Compound	Symmetry	Case	Functional	Remark	Result	experiment
δ-Al₃Ni₂ (0001)	-	film 9.8 angstroms in thickness	DFT-PBE	-	average nearest-neighbor distance 2.426 angstrom; film thickness measured between the outermost atomic centers 8.194 angstrom; minimum nearest-neighbour distance 2.412 angstrom	-
WC-type NW (112̄0)	-	film 7.2 angstroms in thickness	PW91	-	N(E) within ~0.2 eV of E_F 0.642 states/eV per atom	-
Ag-Cu-Al compound AgCuAl₃	P3m1	(112̄0) surface plane, film 6.3 angstroms in thickness	DFT-PBEsol	-	average nearest-neighbor distance 2.537 angstrom; film thickness measured between the outermost atomic centers 4.649 angstrom; minimum nearest-neighbour distance 2.466 angstrom	-
HfTiO₄ (hafnium titanium oxide)	P4̄2₁m	-	DFT-PBE	-	formation energy from the elements -3.27 eV/atom	HfTiO4 (orthorhombic alpha-PbO2 type, disordered, Pbcn): formation enthalpy -2034 kJ/mol, or -3.513 eV/atom (powder, 298 K, oxide-melt solution calorimetry with tabulated oxide enthalpies)
C₄GeSi₃	P4̄3m	-	DFT-PBE	-	static dielectric constant 10.6	-
PtS₂Se₂Sn	P2/m	nanosheet, 1-layer	r2SCAN+rVV10	-	valence band maximum below the vacuum level 6.27 eV	-
Bi3Se4	R-3m	Sb substituting for Bi (site 1 of 2), 1 in 12	PET-OMat-S (machine-learned potential)	doubtful: it includes the strain energy of another functional's geometry	substitution energy 0.25 eV	-
O₄SiZr	C2	-	DFT-PBE	-	crystallographic density D_x 2.138 g/cm³; average nearest-neighbor distance 1.716 angstrom; a 5.877 angstrom; lattice constant b 10.18 angstrom; c lattice constant 9.518 angstrom; lattice parameter β (conventional cell) 90.00 deg	O4SiZr (phase not stated): density 4.6 g/cm³ (293 K)